Computed values

1. orthorhombic N3ScTi2 (space group Immm): r²SCAN formation energy from the elements -2.0 eV per atom
2. monoclinic Ce5FN4 (space group C2/m): r²SCAN formation energy from the elements -2.0 eV per atom
3. tetragonal Ba3O4Pt (space group I4/mmm): r²SCAN formation energy from the elements -2.3 eV per atom
4. NaAlO2 (space group Pna21): r2SCAN+rVV10 formation energy from the elements -2.8 eV per atom [experiment: formation enthalpy = -1136 kJ/mol, or -2.9434 eV/atom (298 K)]
5. orthorhombic Cs2LiTaTe4 (space group Fddd): r2SCAN+rVV10 formation energy from the elements -1.0 eV per atom
6. triclinic As25Ga27N2 (space group P1): r²SCAN formation energy from the elements -0.4 eV per atom
7. HfTi5N5 (space group Cm): r²SCAN formation energy from the elements -1.8 eV per atom
8. tetragonal O4TaY (space group I4_1/amd): r2SCAN+rVV10 formation energy from the elements -3.4 eV per atom [experiment: O4TaY (M' monoclinic, P2/c): formation enthalpy = -2067 kJ/mol (powder, 298 K, oxide melt solution calorimetry with literature oxide enthalpies)]